{"formula": "alpha-calcium metal", "case": "at 2 GPa", "xc": "PBE", "average volume per atom [Å³ per atom]": 38.3, "experiment": "Ca (Fm-3m) at ambient pressure: volume 43.93 Å³/atom (298 K, diffraction)"}